Simulation summary

| Crystal | Symmetry | Case | measured | Functional | Remark | Result |
|---|---|---|---|---|---|---|
| wurtzite CdSe | P63mc | - | hole mass = 0.6 m_e (density-of-states) | PBE+D3(BJ) | - | hole mass (harmonic mean over directions) 0.194 m_e |
| bcc vanadium | - | +1.5% biaxial strain parallel to (110) | - | MACE-MPA-0 (machine-learned potential) | - | energy relative to the unstrained cell 1.758 meV/atom; mean in-plane stress, positive in tension 1.360 GPa |
| α-magnesium metal | - | - | - | RPBE | - | density of states within about 0.2 eV of the Fermi level 0.350 states/eV per atom; mean Fermi velocity 10.37 10⁵ m/s |
| OsAl2 | I4/mmm | - | a = 3.162, c = 8.302 Å | DFT (PBEsol) | - | lattice constant a 3.157 Å; lattice constant c 8.299 Å; density 9.808 g/cm³; mean distance to the nearest neighbour 2.603 Å; mean distance from Os to its 14 nearest neighbours 2.791 Å |
| SrBe2N2 | I4/mcm | - | - | PET-OMAD-S (machine-learned potential) | - | mean lattice thermal conductivity at 300 K 14.49 W/(m K); lattice thermal conductivity across the c axis at 300 K 17.95 W/(m K); lattice thermal conductivity along the c axis at 300 K 7.551 W/(m K); mean lattice thermal conductivity at 300 K with a single isotope of each element 14.55 W/(m K) |
| HfTiC | Cmmm | - | - | DFT (PBEsol) | - | lowest optical phonon at the zone centre (negative if imaginary) 68.71 cm⁻¹; electron-phonon coupling constant λ 0.310; electrons' mean free path at 300 K 5.648 nm |
| C | Fd-3m | - | thermal conductivity = 2000 W/(m K) (diamond, type I) | DFT (PBEsol) | - | mean lattice thermal conductivity at 300 K 2351 W/(m K); mean lattice thermal conductivity at 300 K with a single isotope of each element 3238 W/(m K) |
| Si3GeO8 | Immm | - | - | DFT (PBEsol) | - | transverse speed of sound in a polycrystal 6.233 km/s; elastic Debye temperature 1017 K |
| anatase titania | - | - | formation enthalpy = -938.7 kJ/mol, or -3.243 eV/atom (298 K, NIST-JANAF thermochemical tables) | LAK | doubtful: it includes the strain energy of another functional's geometry | energy of formation -3.43 eV per atom |
| antifluorite potassium hexachloroplatinate(IV) | - | - | - | SCAN | - | calculated band gap 2.17 eV |
| CuAl | P4/mmm, tetragonal | - | CuAl (C2/m): volume = 14.03 Å³/atom (diffraction) | MACE-MPA-0 (machine-learned potential) | doubtful: it relaxed to a cell whose proportions differ from the given one's by over 8% | volume 13.4 Å³ per atom |
| ordered Hf0.5Zr0.5VN2 | Cmmm, orthorhombic | - | - | DFT (PBEsol) | not the ground state | density of states within about 0.2 eV of the Fermi level 0.727 states/eV per atom; spin polarisation near the Fermi level 36.00 %; largest spin moment on one atom 0.709 μB |